- orthorhombic Mo1 N3 Ti2 (Immm, #71): GGA-PBEsol volume 9.5 Å³/atom
- cubic Fe13 Ge3 (Pm3̄m, #221): HSE12s density of states within about 0.4 eV of the Fermi level 0.288 states/eV per atom, spin polarisation near the Fermi level -27.91 %, largest spin moment on one atom 3.229 μB
- orthorhombic As1 In4 P2 Sb1 (Pmm2, #25): GGA-PBEsol (remark: without LO-TO splitting) highest zone-center phonon frequency 303 cm-1
- tetragonal Co1 Ir4 Zn1 (P4/mmm, #123), on the lattice of CoPt4Zn: SCAN+rVV10 density of states within about 0.2 eV of the Fermi level 0.886 states/eV per atom, spin polarisation near the Fermi level 2.08 %, largest spin moment on one atom 1.903 μB
- orthorhombic Cr1 Mn1 O8 Sb2 (Cmmm, #65): PET-OMat-S (machine-learned potential) volume 11.5 Å³/atom
- monoclinic Hf1 Se12 Zr3 (Cm, #8), -3% uniaxial strain along [010]: r2SCAN+D3(BJ) hole mass (harmonic mean over directions) 0.451 m_e, energy relative to the unstrained cell 9.126 meV/atom, uniaxial stress, positive in tension -4.160 GPa
- orthorhombic Cd2 Se1 Sn2 Te3 (Cmmm, #65): r²SCAN density 6.669 g/cm³, mean distance to the nearest neighbour 3.033 Å, lattice constant a 8.623 Å, lattice constant b 12.36 Å, lattice constant c 4.318 Å, mean distance from the Cd site to its 6 nearest neighbours 3.064 Å
- monoclinic C₁₀H₁₆N₄O₄ (P2₁/c, #14), at 2 GPa: PET-OMat-S+D3(BJ) (machine-learned potential) volume 8.5 Å³/atom; vs experiment: C10H16N4O4 (P21/c) at ambient pressure: volume 9.65 Å³/atom (diffraction)
- Bi2LaGaO6 (R3): MACE-MPA-0+D3(BJ) (machine-learned potential) elastic constant C44 25.52 GPa, Poisson's ratio (Hill average) 0.430, longitudinal speed of sound in a polycrystal 3.744 km/s, transverse speed of sound in a polycrystal 1.311 km/s, elastic Debye temperature 180.6 K
- zinc-blende aluminum nitride, at 6 GPa: DFT-LDA (remark: doubtful) hole mass (harmonic mean over directions) 0.705 m_e
- orthorhombic Cu2 Si1 Y1 (Cmcm, #63): vdW-DF-C09 density of states within about 0.2 eV of the Fermi level 0.480 states/eV per atom
- hexagonal Al3 Hf2 Ti2 (P6/mmm, #191), -1.5% uniaxial strain along [1-100]: r²SCAN lattice constant a 5.187 Å, lattice constant c 5.174 Å, density 7.290 g/cm³, mean distance to the nearest neighbour 2.656 Å, shortest distance from Al to its first shell of neighbours 2.593 Å, longest distance from Al to its first shell of neighbours 2.993 Å
- triclinic C₆H₈Tl₂O₄ (P1̄, #2): rVV10 (remark: without LO-TO splitting) highest zone-center phonon frequency 3178 cm-1
- monoclinic Ge3 O8 Sn1 (C2/m, #12), -2% uniaxial strain along [100]: GGA-PBEsol volume 10.0 Å³/atom
- TiNbCo5Pt (Pmm2): GGA-PBEsol shear modulus (Hill average) 144.7 GPa, Young's modulus (Hill average) 365.5 GPa, Poisson's ratio (Hill average) 0.263, longitudinal speed of sound in a polycrystal 6.398 km/s, transverse speed of sound in a polycrystal 3.628 km/s, elastic Debye temperature 526.0 K
- orthorhombic Al6 Ni1 Rh5 (Cmmm, #65): GGA-PBEsol elastic Debye temperature 453.0 K
- triclinic Co3 Mn2 Pt3 Re1 V3 (P1̄, #2), +1.5% biaxial strain in the (100) plane: optPBE-vdW (remark: doubtful) net magnetic moment 0.28 μB/atom
- hexagonal Ga4 Sc1 Zr1 (P6/mmm, #191): BEEF-vdW volume 17.9 Å³/atom
- Ti15Cd6Bi2As (Fmmm): r²SCAN formation energy -0.15 eV/atom
- Mn3FePd2 (P4/mmm): r²SCAN density of states within about 0.2 eV of the Fermi level 0.502 states/eV per atom, spin polarisation near the Fermi level -46.37 %, largest spin moment on one atom 4.052 μB
- Hf3Au3Zn3Al2Ga (P-1): r²SCAN density 11.82 g/cm³, mean distance to the nearest neighbour 2.828 Å, lattice constant a 5.807 Å, lattice constant b 9.014 Å, lattice constant c 9.152 Å, mean distance from the Hf site to its 12 nearest neighbours 2.883 Å
- UCoGa5 (P4/mmm), +1.5% biaxial strain in the (001) plane: r²SCAN strain normal to the (001) plane -1.010 %
- orthorhombic Co1 Cu3 Pt2 (Pmmm, #47), +1.5% biaxial strain in the (001) plane: DFT-LDA (remark: doubtful) magnetocrystalline anisotropy (positive for an easy axis) 0.100 meV/atom
- tetragonal Cu2 Ga1 In1 Pt4 (P4/mmm, #123): PET-MAD-S 1.6 (machine-learned potential) formation energy -0.41 eV/atom
- trigonal Ga1 In5 P6 (P3m1, #156): GFN1-xTB (tight binding) elastic constant C44 21.74 GPa, Poisson's ratio (Hill average) 0.326, Vickers hardness (empirical estimate) 4.087 GPa, longitudinal speed of sound in a polycrystal 4.855 km/s, transverse speed of sound in a polycrystal 2.466 km/s, elastic Debye temperature 278.5 K
- orthorhombic Pb1 S3 Sr2 (Immm, #71): r²SCAN formation energy -1.89 eV/atom
- orthorhombic Ga1 Sb1 Sc2 (Cmcm, #63), -1.2% uniaxial strain along [001]: r²SCAN mean transverse strain 0.319 %
- rhombohedral Ba2 O6 Sb1 Tl1 (R3̄, #148): DD-r2SCANH computed smallest direct gap 2.287 eV
- orthorhombic Ce1 Ni1 (Cmcm, #63), -0.5% uniaxial strain along [010]: r²SCAN density of states within about 0.2 eV of the Fermi level 2.001 states/eV per atom, mean Fermi velocity 1.666 10⁵ m/s
- HfZrSnS6 (R-3), on the lattice of HfTiSnS6: r2SCAN+rVV10 mean distance to the nearest neighbour 2.543 Å, mean distance from the Zr site to its 6 nearest neighbours 2.552 Å
- TlI-type tin monosulfide: r2SCAN+rVV10 computed band gap 0.30 eV; vs experiment: SnS (Pnma): band gap 1.06 eV (single crystal, 300 K, indirect, XPS and IPES)
- Y3Cu4Ge4 (Immm), +1.5% uniaxial strain along [001]: r²SCAN longest distance from Cu to its first shell of neighbours 2.621 Å, mean transverse strain -0.284 %